Within PET-MAD-S 1.6 (machine-learned potential), Zr7Nb2 in #187 (remark: without LO-TO splitting) is found to have a highest zone-center phonon of 197 cm⁻¹.
Hf4WSi5 in #166 was studied in DFT-LDA (remark: doubtful), where its density of states within about 0.2 eV of the Fermi level equals 0.303 states/eV per atom.
Within GGA-PBE, ordered Hf0.25Ti0.75O2 in #71 (+1.5% uniaxial strain parallel to [010]) is found to have a hole mass (harmonic mean over directions) of 3.455 m_e, an energy relative to the unstrained cell of 2.738 meV/atom and a uniaxial stress, positive in tension of 5.175 GPa.
TiSiO4 in #216 was studied in SevenNet-l3i5 (machine-learned potential) (remark: without LO-TO splitting), where its highest zone-center phonon equals 1031 cm⁻¹.
Ga2PBr in #187 was studied in rev-vdW-DF2, where its electron effective mass equals 0.60 electron masses.
Within r2SCAN meta-GGA, ilmenite-type LiTaO3 in #148 is found to have a formation energy of -2.89 eV per atom. In the lab, LiTaO3 (rhombohedral, R3c) shows a formation enthalpy of -2.935 eV/atom (powder, 298 K, oxide melt solution calorimetry with thermochemical cycle).
Mg3PAs in #25 was studied in PBE+D3, where its volume equals 22.9 Å³ per atom.
Within PW91, CaCl2 in Fm-3m (+3.38% shear strain between [110] and [001]) (remark: without LO-TO splitting) is found to have a highest zone-center phonon of 188 cm⁻¹.